Calculated properties

According to MACE-MPA-0 (machine-learned potential), ZrAgGe in I4/mmm, #139 has a volume of 18.7 Å³/atom.
According to r2SCAN+SOC, Ti₃Te in Pm-3n, #223 (+1% uniaxial strain along [001]) has a volume of 17.5 Å³/atom.
At the DFT (PBEsol) level, TiAuAl in P6₃/mmc, #194 (-0.75% biaxial strain in the (10-10) plane) shows a volume of 15.8 Å³/atom.
At the r2SCAN meta-GGA level, Y3Ni2Ag3 in P-62m shows a volume of 20.3 Å³/atom.
According to GFN1-xTB (tight binding), SiC in P3m1, #156 (+1% biaxial strain in the (11-20) plane) has a volume of 11.5 Å³/atom. In experiments on unstrained SiC (R3m), the volume is 10.33 Å³/atom (diffraction).
According to r2SCAN+D3(BJ), SiSe₂ in P6₃/mmc, #194 (remark: doubtful: it relaxed to a cell whose proportions differ from the given one's by over 8%) has a volume of 21.0 Å³/atom. In the lab, SiSe2 (Ibam) shows a volume of 28.28 Å³/atom (diffraction).
According to vdW-DF2, ScRu2Co in P4/mmm has a volume of 15.4 Å³/atom.
At the DFT-LDA level, FeS in P-6m2 (at 3 GPa) (remark: not the ground state) shows a volume of 11.9 Å³/atom. When FeS (P-62c) at ambient pressure is measured, the volume is 15.11 Å³/atom (diffraction).
At the SevenNet-0 (machine-learned potential) level, Y₃IrCuNiAl₃ in P-62m, #189 shows a volume of 19.1 Å³/atom.
According to DFT-LDA, NiAs-type BeSe (at 8 GPa) has a volume of 13.2 Å³/atom.
According to r2SCAN+rVV10, Sr₂VInAl₂S₈ in P-42m, #111 has a volume of 24.4 Å³/atom.
According to r2SCAN meta-GGA, B₈N₃As₄Sb in P3m1, #156 has a volume of 11.4 Å³/atom.